{"formula": "Gd2MgNi2", "sg": "P4/mbm, #127", "xc": "r2SCAN", "density ρ [g/cm³]": 7.40, "N(EF) [per eV per atom]": 0.73}
{"formula": "BaAu2F8", "sg": "I422", "xc": "HSE06", "calculated band gap [eV]": 4.5}
{"formula": "YPtSn", "sg": "P63mc, #186", "xc": "r2SCAN", "magnetic moment [μB per atom]": 0.0}
{"formula": "In2Te2Se", "sg": "Imm2, #44", "xc": "r2SCAN", "optical dielectric constant calculated with r2SCAN": 8.29}
{"formula": "PtTe2Br6", "sg": "P-1, #2", "xc": "rev-vdW-DF2", "cell volume per atom [Å³ per atom]": 33}
{"formula": "VReCl6", "sg": "R-3, #148", "xc": "r2SCAN+U", "E_form [eV per atom]": -1.1}
{"formula": "NbVF6", "sg": "I4/mmm", "xc": "r2SCAN+U", "magnetic moment [μB per atom]": 0.0}
{"formula": "Ra2MnCl6", "sg": "Fm-3m, #225", "xc": "r2SCAN+U", "E_form [eV per atom]": -2.4}
{"formula": "BaAu2H8", "sg": "I4/mmm, #139", "xc": "r2SCAN", "magnetic moment [μB per atom]": 0.0}
{"formula": "BaSi2S5", "sg": "Fd-3m", "xc": "DD-r2SCANH with spin-orbit coupling", "Eg^dir − Eg (DD-r2SCANH) [eV]": 0.06}
{"formula": "SrLuCuSe3", "sg": "Cmcm, #63", "xc": "HSE06", "magnetic moment [μB per atom]": 0.0}
{"formula": "SmFeN2", "sg": "Cmcm, #63", "xc": "r2SCAN", "density ρ [g/cm³]": 7.30, "ΔE vs. competing phases [meV per atom]": 36}
{"formula": "Cs2Cd3Te4", "sg": "Ibam, #72", "xc": "PBE", "cell volume per atom [Å³ per atom]": 41, "experiment": "volume 37.08 Å³/atom (diffraction)"}
{"formula": "CsAgF3", "sg": "I4/mcm", "xc": "a test of r2SCAN's magnetic order (no splitting calculated)", "average altermagnetic splitting ⟨ΔE⟩ from HSE06 [eV]": 0.000}
{"formula": "matlockite-type europium(II) fluoride bromide", "xc": "r2SCAN", "density ρ [g/cm³]": 6.46, "ΔE vs. competing phases [meV per atom]": -60, "atomisation energy per atom [eV per atom]": 4.75}
{"formula": "Co4NiPt", "sg": "P-6, #174", "xc": "r2SCAN", "density ρ [g/cm³]": 11.75, "ΔE vs. competing phases [meV per atom]": 32, "atomisation energy per atom [eV per atom]": 4.92, "N(EF) [per eV per atom]": 0.65}